Computed values

At the PBE level, the (001) surface plane of HfWO4 [P2_1, no. 4] (15.6 Å film) shows a work function Φ of 2.73 eV.
According to PBE, the (10-10) surface plane of MgZn2-type KAu2 (15.0 Å film) has a work function Φ of 2.70 eV.
According to LDA, the (100) surface plane of TiGaSb [Fdd2, no. 43] (3.9 Å film) has a work function Φ of 4.53 eV.
According to PBE, the (100) surface plane of V2Al5 [P4/mbm, no. 127] (13.4 Å film) has a work function Φ of 4.16 eV.
According to PBEsol, the (001) surface of PdSe2 [Pa-3] (12.4 Å film) has a work function Φ of 4.97 eV. In the lab, PdSe2 (puckered pentagonal layered, Pbca) shows a work function of 4.88 eV (film, 20 layers, Kelvin probe force microscopy).
According to r2SCAN, a (110) film of Cu (about 9 Å thick, with Au for the outermost Cu) has a work function Φ of 4.80 eV.
At the LDA level, a nanosheet of SnMoSSe3 [Cm, no. 8] (2 layers) shows a work function Φ of 5.50 eV.
According to PBE, the (100) surface of TiIrO4 [I-4m2] (5.8 Å film) has a work function Φ of 5.67 eV.
At the PBEsol level, the (001) surface plane of TiNiGe [Pnma, no. 62] (10.6 Å film) shows a work function Φ of 3.99 eV.
At the PBE+D3(BJ) level, a nanosheet of NbSeTe [P6_3mc, no. 186] (2 layers) (remark: doubtful) shows a work function Φ of 5.24 eV.
According to revPBE, the (001) surface plane of HfZr2CN2 [Immm, no. 71] (9.8 Å film) has a work function Φ of 2.38 eV.
According to PBE+D2, a (10-10) film of NiTe (about 14 Å thick) has a work function Φ of 4.60 eV.
According to LDA, the (111) surface plane of δ-TiH2 [Fm-3m, no. 225] (7.7 Å film) has a work function Φ of 4.63 eV.
At the LDA level, the (10-10) surface plane of hcp Zn (6.8 Å film) shows a work function Φ of 4.40 eV. Experimentally, Zn (P63/mmc) has a work function of 4.31 eV (293 K, photoelectric threshold).
According to PBEsol, the (110) surface plane of MnAu4 [I4/m, no. 87] (13.7 Å film) has a work function Φ of 4.99 eV.
At the BLYP level, the (111) surface of L12 ZrIr3 [Pm-3m] (11.5 Å film) shows a work function Φ of 4.05 eV.
At the PBE level, a nanosheet of ordered Hf0.5Ti0.5SSe [P2/m, no. 10] (3 layers) shows a work function Φ of 5.48 eV.
At the PBE level, the (0001) surface plane of hexagonal NbSi2 (6.6 Å film) shows a work function Φ of 4.07 eV. Measurements on NbSi2 (P6222) find a work function of 4.2 eV.
According to PBEsol, the (100) surface plane of YAgSb2 [P4/nmm, no. 129] (8.6 Å film) has a work function Φ of 4.24 eV.
At the LDA level, the (101) surface plane of CuO [P4_2/mmc, no. 131] (12.6 Å film) shows a work function Φ of 5.80 eV. As measured, CuO (C2/c) has a work function of 5.34 eV (photoelectric threshold of semiconductor, surface possibly not fully clean).
At the PBE level, the (100) surface plane of NbMo [Cmmm, no. 65] (11.3 Å film) shows a work function Φ of 3.76 eV.
At the PBE level, the (100) surface plane of CoGa3 [P4_2/mnm, no. 136] (15.7 Å film) shows a work function Φ of 4.49 eV.
At the r2SCAN level, the (10-10) surface plane of C14 YOs2 (9.1 Å film) shows a work function Φ of 3.12 eV.
According to PBEsol, the (10-10) surface plane of Ti2AlC MAX phase (8.0 Å film) has a work function Φ of 3.41 eV.
According to LDA, the (010) surface of Rh2SiGe [Pmc21] (12.9 Å film) has a work function Φ of 4.88 eV.
According to LDA, the (110) surface plane of CrMnTe2 [P4/mmm, no. 123] (8.6 Å film) has a work function Φ of 4.33 eV.
According to HSEsol, a nanosheet of RuOCl2 (under -1% of biaxial strain in its plane) (remark: doubtful: this k-mesh is coarse for a metal) has a work function Φ of 6.48 eV.
At the vdW-DF-C09 level, the (010) surface plane of TiNbO4 [Cmmm, no. 65] (3.4 Å film) shows a work function Φ of 5.17 eV.
At the PBEsol level, the (001) surface plane of ZnSnSb2 [P-4m2, no. 115] (4.7 Å film) shows a work function Φ of 4.66 eV.
According to PBEsol, the (110) surface plane of CsCl-type LuAu (14.8 Å film) has a work function Φ of 3.62 eV.
According to PBE, the (100) surface plane of alpha-Pt2Si (7.9 Å film) has a work function Φ of 5.27 eV. When Pt2Si (I4/mmm) is measured, the work function is 5.6 eV.
At the PBE+D3(BJ) level, the (10-10) surface plane of BaCu [P6_3/mmc, no. 194] (3.9 Å film) shows a work function Φ of 2.63 eV. Experiment gives BaCu (P63/mmc) a work function of 2.5 eV.